{"formula": "Ba2Sc2O5", "sg": "P4/mmm", "xc": "HSE", "lattice constant a [Å]": 4.139, "lattice constant c [Å]": 8.232, "density [g/cm³]": 5.234, "mean distance to the nearest neighbour [Å]": 2.219, "shortest distance from O to its first shell of neighbours [Å]": 1.968, "longest distance from O to its first shell of neighbours [Å]": 2.097}
{"formula": "α-CF4", "case": "at 8 GPa", "xc": "HSE06+D3", "lattice constant a [Å]": 7.749, "lattice constant b [Å]": 3.785, "lattice constant c [Å]": 7.368, "density [g/cm³]": 3.071, "mean distance to the nearest neighbour [Å]": 1.319, "shortest distance from F to its first shell of neighbours [Å]": 1.319, "expt.": "CF4 (C2/c): a = 8.435, b = 4.32, c = 8.48 Å (diffraction, on the paper's own axes)"}
{"formula": "V3In2", "sg": "R-3m, rhombohedral", "case": "at 2 GPa", "xc": "r²SCAN", "lattice constant a [Å]": 4.517, "lattice constant c [Å]": 13.66, "density [g/cm³]": 7.892, "mean distance to the nearest neighbour [Å]": 2.624, "mean distance from the V site to its 14 nearest neighbours [Å]": 2.942}
{"formula": "Pb4SnSe5", "sg": "R-3m, rhombohedral", "case": "at 4.5 GPa", "xc": "HSE", "lattice constant a [Å]": 4.229, "lattice constant c [Å]": 51.89, "density [g/cm³]": 8.320, "mean distance to the nearest neighbour [Å]": 2.985, "shortest distance from Sn to its first shell of neighbours [Å]": 2.943, "longest distance from Sn to its first shell of neighbours [Å]": 2.943}
{"formula": "Hf3MoN3", "sg": "R3m", "case": "at 6 GPa", "xc": "r²SCAN", "lattice constant a [Å]": 3.100, "lattice constant c [Å]": 31.28, "density [g/cm³]": 12.89, "mean distance to the nearest neighbour [Å]": 2.198, "shortest distance from Hf to its first shell of neighbours [Å]": 2.172, "longest distance from Hf to its first shell of neighbours [Å]": 2.262}
{"formula": "In2GaSe2S", "sg": "P3m1, trigonal", "case": "at 1 GPa", "xc": "HSE06+D3", "remark": "doubtful: the cell may not be fully relaxed", "lattice constant a [Å]": 3.851, "density [g/cm³]": 5.187, "mean distance to the nearest neighbour [Å]": 2.528, "shortest distance from S to its first shell of neighbours [Å]": 2.504, "longest distance from S to its first shell of neighbours [Å]": 2.507, "change in volume [%]": -4.330}
{"formula": "SrScAg2Ga2", "sg": "P-3m1", "xc": "r²SCAN", "lattice constant a [Å]": 4.543, "lattice constant c [Å]": 7.437, "density [g/cm³]": 6.093, "mean distance to the nearest neighbour [Å]": 2.826, "shortest distance from Sr to its first shell of neighbours [Å]": 3.486, "longest distance from Sr to its first shell of neighbours [Å]": 3.718}
{"formula": "Lu3PdNi2", "sg": "P4/mmm, tetragonal", "xc": "r²SCAN", "lattice constant a [Å]": 3.307, "lattice constant c [Å]": 10.06, "density [g/cm³]": 11.30, "mean distance to the nearest neighbour [Å]": 2.861, "shortest distance from Lu to its first shell of neighbours [Å]": 2.844, "longest distance from Lu to its first shell of neighbours [Å]": 3.542}
{"formula": "Y6Ir3CoNi2Zn3", "sg": "Imm2, orthorhombic", "case": "-0.75% uniaxial strain along [001]", "xc": "r²SCAN", "lattice constant a [Å]": 8.267, "lattice constant b [Å]": 12.51, "lattice constant c [Å]": 5.544, "density [g/cm³]": 8.584, "mean distance to the nearest neighbour [Å]": 2.631, "shortest distance from Y to its first shell of neighbours [Å]": 2.829}
{"formula": "GaB3N2P2", "case": "sheet, -2% uniaxial strain in its plane, at right angles to a shortest lattice vector", "xc": "HSE", "remark": "doubtful: the cell may not be fully relaxed", "lattice constant a [Å]": 3.061, "transverse strain in the plane [%]": 0.160}
{"formula": "CaRuC", "sg": "P4/nmm, tetragonal", "xc": "r²SCAN", "lattice constant a [Å]": 3.754, "lattice constant c [Å]": 8.104, "density [g/cm³]": 4.455, "mean distance to the nearest neighbour [Å]": 2.393, "shortest distance from Ca to its first shell of neighbours [Å]": 3.045, "longest distance from Ca to its first shell of neighbours [Å]": 3.263}
{"formula": "RhFeNi2O6", "sg": "R3, rhombohedral", "case": "R3 order with 75% unlike pairs", "xc": "r²SCAN", "lattice constant a [Å]": 4.990, "lattice constant c [Å]": 13.55, "density [g/cm³]": 6.342, "mean distance to the nearest neighbour [Å]": 1.940}
{"formula": "NiAs-type TiSe", "case": "at 3 GPa", "xc": "r²SCAN", "lattice constant a [Å]": 3.391, "lattice constant c [Å]": 6.720, "density [g/cm³]": 6.293, "mean distance to the nearest neighbour [Å]": 2.580, "mean distance from the Se site to its 6 nearest neighbours [Å]": 2.580, "expt.": "TiSe (B8_1, P63/mmc) at ambient pressure: a = 3.571, c = 6.301 Å"}
{"formula": "HfZrTi2O8", "sg": "P422, tetragonal", "xc": "r²SCAN", "lattice constant a [Å]": 5.069, "lattice constant c [Å]": 4.876, "density [g/cm³]": 6.539, "mean distance to the nearest neighbour [Å]": 1.922}
{"formula": "NbS", "sg": "P-6m2, hexagonal", "xc": "r²SCAN", "lattice constant a [Å]": 3.301, "lattice constant c [Å]": 3.313, "density [g/cm³]": 6.639, "mean distance to the nearest neighbour [Å]": 2.525, "shortest distance from Nb to its first shell of neighbours [Å]": 2.525, "longest distance from Nb to its first shell of neighbours [Å]": 2.525, "expt.": "a = 3.32, c = 3.23 Å (WC type, S-poor, in equilibrium with Nb, X-ray powder diffraction)"}
{"formula": "CuAu5In2", "sg": "Pmm2", "case": "-1% biaxial strain in the (010) plane", "xc": "r²SCAN", "lattice constant a [Å]": 4.581, "lattice constant b [Å]": 6.111, "lattice constant c [Å]": 5.072, "density [g/cm³]": 14.94, "mean distance to the nearest neighbour [Å]": 2.839, "shortest distance from In to its first shell of neighbours [Å]": 2.843}
{"formula": "SnZrSe2Te2", "sg": "Cm, monoclinic", "case": "-3.6% biaxial strain in the (100) plane", "xc": "r2SCAN+D3(BJ)", "lattice constant a [Å]": 14.97, "lattice constant b [Å]": 3.716, "lattice constant c [Å]": 6.756, "density [g/cm³]": 6.139, "mean distance to the nearest neighbour [Å]": 2.725, "shortest distance from Zr to its first shell of neighbours [Å]": 2.613}
{"formula": "eta-AuSn4", "sg": "Ccce, orthorhombic", "xc": "r²SCAN", "lattice constant a [Å]": 6.587, "lattice constant b [Å]": 11.91, "lattice constant c [Å]": 6.488, "density [g/cm³]": 8.765, "mean distance to the nearest neighbour [Å]": 2.893, "expt.": "a = 6.547, b = 11.757, c = 6.496 Å (X-ray diffraction, on the paper's own axes); AuSn4 (η, PtSn4 type, Aea2): density = 9.2 g/cm³"}
{"formula": "C4H20Cl6Ir2O6", "sg": "P-1, triclinic", "case": "+1.6% biaxial strain in the (001) plane", "xc": "r2SCAN+D3(BJ)", "lattice constant a [Å]": 7.213, "lattice constant b [Å]": 7.501, "lattice constant c [Å]": 8.432, "density [g/cm³]": 2.989, "mean distance to the nearest neighbour [Å]": 1.289, "shortest distance from H to its first shell of neighbours [Å]": 0.978, "expt.": "C4H20Cl6Ir2O6 (P-1): a = 7.144, b = 7.488, c = 8.636 Å (single crystal, 100 K, single-crystal X-ray diffraction, on the paper's own axes)"}
{"formula": "VNO2F6", "sg": "Cmmm", "xc": "HSE06+D3", "lattice constant a [Å]": 7.081, "lattice constant b [Å]": 6.736, "lattice constant c [Å]": 5.464, "density [g/cm³]": 2.688, "mean distance to the nearest neighbour [Å]": 1.578}
{"formula": "Ag2SiO3", "sg": "P212121", "case": "+1.5% biaxial strain in the (001) plane", "xc": "r²SCAN", "lattice constant a [Å]": 4.618, "lattice constant b [Å]": 7.089, "lattice constant c [Å]": 9.886, "density [g/cm³]": 5.989, "mean distance to the nearest neighbour [Å]": 1.822, "shortest distance from Ag to its first shell of neighbours [Å]": 2.143, "expt.": "Ag2SiO3 (P212121): a = 4.527, b = 7.108, c = 9.959 Å (diffraction, on the paper's own axes); unstrained Ag2SiO3 (orthorhombic, P212121): density = 6070 kg/m³"}
{"formula": "TmAuGe", "sg": "P63mc, hexagonal", "xc": "GGA-PBEsol", "lattice constant a [Å]": 4.414, "lattice constant c [Å]": 7.180, "density [g/cm³]": 12.02, "mean distance to the nearest neighbour [Å]": 2.722, "expt.": "a = 4.388, c = 7.159 Å (single crystal, 295 K, single-crystal X-ray diffraction)"}
{"formula": "tetragonal β-Bi2O3", "case": "-1% biaxial strain in the (001) plane", "xc": "r²SCAN", "lattice constant a [Å]": 7.773, "lattice constant c [Å]": 5.646, "density [g/cm³]": 9.073, "mean distance to the nearest neighbour [Å]": 2.117, "shortest distance from O to its first shell of neighbours [Å]": 2.107, "longest distance from O to its first shell of neighbours [Å]": 2.404, "expt.": "unstrained Bi2O3 (P-421c): a = 7.739, c = 5.636 Å (diffraction); unstrained Bi2O3 (β, P-421c): density = 9.17 g/cm³ (metastable phase)"}
{"formula": "TiPtSe2Te2", "sg": "P3m1", "case": "-3% uniaxial strain along [1-100]", "xc": "r2SCAN+D3(BJ)", "lattice constant a [Å]": 3.702, "lattice constant c [Å]": 12.15, "density [g/cm³]": 7.416, "mean distance to the nearest neighbour [Å]": 2.586, "shortest distance from Ti to its first shell of neighbours [Å]": 2.535, "longest distance from Ti to its first shell of neighbours [Å]": 2.807}
{"formula": "Pd8Ge", "sg": "I4/mmm, tetragonal", "xc": "r²SCAN", "lattice constant a [Å]": 8.232, "lattice constant c [Å]": 3.933, "density [g/cm³]": 11.51, "mean distance to the nearest neighbour [Å]": 2.711}
{"formula": "BeHg3S4", "sg": "P-43m", "case": "at 2 GPa", "xc": "HSE", "lattice constant a [Å]": 5.593, "density [g/cm³]": 7.014, "mean distance to the nearest neighbour [Å]": 2.277, "shortest distance from Be to its first shell of neighbours [Å]": 2.121, "longest distance from Be to its first shell of neighbours [Å]": 2.121, "change in volume [%]": -2.758}
{"formula": "CuPt-ordered In2AsSb", "sg": "R3m, rhombohedral", "case": "at 6 GPa", "xc": "r²SCAN", "lattice constant a [Å]": 4.335, "lattice constant c [Å]": 21.30, "density [g/cm³]": 6.125, "mean distance to the nearest neighbour [Å]": 2.615, "shortest distance from In to its first shell of neighbours [Å]": 2.569, "longest distance from In to its first shell of neighbours [Å]": 2.743}
{"formula": "MnS2", "sg": "P63mc", "case": "-3.6% biaxial strain in the (0001) plane", "xc": "rev-vdW-DF2", "lattice constant a [Å]": 3.180, "lattice constant c [Å]": 11.61, "density [g/cm³]": 3.889, "mean distance to the nearest neighbour [Å]": 2.301, "shortest distance from Mn to its first shell of neighbours [Å]": 2.300, "longest distance from Mn to its first shell of neighbours [Å]": 2.304, "expt.": "unstrained MnS2 (Pa-3): density = 3.463 g/cm³ (specific gravity relative to water)"}
{"formula": "UAu2", "sg": "Cmmm, orthorhombic", "xc": "GGA-PBEsol", "lattice constant a [Å]": 4.807, "lattice constant b [Å]": 8.309, "lattice constant c [Å]": 2.926, "density [g/cm³]": 17.96, "mean distance to the nearest neighbour [Å]": 2.822}
{"formula": "MnRh2WO8", "sg": "Cmmm", "case": "-2.4% biaxial strain in the (100) plane", "xc": "r²SCAN", "lattice constant a [Å]": 6.507, "lattice constant b [Å]": 6.307, "lattice constant c [Å]": 5.920, "density [g/cm³]": 7.826, "mean distance to the nearest neighbour [Å]": 1.921, "shortest distance from W to its first shell of neighbours [Å]": 1.910}
{"formula": "Sr4Ti3O10", "sg": "I4/mmm, tetragonal", "case": "at 9 GPa", "xc": "r²SCAN", "lattice constant a [Å]": 3.848, "lattice constant c [Å]": 27.73, "density [g/cm³]": 5.292, "mean distance to the nearest neighbour [Å]": 2.076, "shortest distance from Sr to its first shell of neighbours [Å]": 2.410, "longest distance from Sr to its first shell of neighbours [Å]": 2.737, "expt.": "Sr4Ti3O10 (Ruddlesden-Popper n=3, I4/mmm) at ambient pressure: a = 3.9 Å"}
{"formula": "HgF", "sg": "I4/mmm", "xc": "HSE06+D3", "remark": "doubtful: two programs disagree under rev-vdW-DF2", "lattice constant a [Å]": 3.747, "lattice constant c [Å]": 10.95, "mean distance to the nearest neighbour [Å]": 2.142, "shortest distance from F to its first shell of neighbours [Å]": 2.142, "longest distance from F to its first shell of neighbours [Å]": 2.142, "expt.": "a = 3.66, c = 10.9 Å (calomel type (D3_1))"}